ordered Al₀.₅Ga₀.₅N [P3m1] (-1% uniaxial strain along [1-100]) was studied in optB86b-vdW, where its mean electron effective mass equals 0.24 electron masses.

Within PBE+D3(BJ), HS₂Sc [Cmc2₁] is found to have a hole mass (harmonic mean over directions) of 0.534 m_e.

TaWS2Se2 [P3m1] (+1% biaxial strain in the (0001) plane, other dimensions held) was studied in PBE+D3(BJ), where its density of states within about 0.4 eV of the Fermi level equals 0.339 states/eV per atom, its energy relative to the unstrained cell equals 2.775 meV/atom and its mean in-plane stress, positive in tension equals 2.407 GPa.

Ta2O5 [Cmmm] was studied in MACE-MPA-0 (machine-learned potential), where its volume equals 14.2 Å³ per atom. In experiments on Ta2O5 (Pmmm), the volume is 12.73 Å³/atom (diffraction).

SnGeSi4 [P-1] was studied in HSE03, where its calculated band gap equals 0.84 eV.

Sr3CrO5 [I4/mcm] was studied in DFT-r2SCAN, where its net magnetic moment equals 0.22 μB per atom.

Within MACE-MPA-0 (machine-learned potential), C₄Nb₄Ta₃Ti [P3m1] is found to have an elastic constant C44 of 64.23 GPa.

HMnO₂ [P2₁/c] (+3% uniaxial strain along [100]) was studied in PET-OMat-S (machine-learned potential), where its energy relative to the unstrained cell equals 3.620 meV/atom and its uniaxial stress, positive in tension equals 4.428 GPa.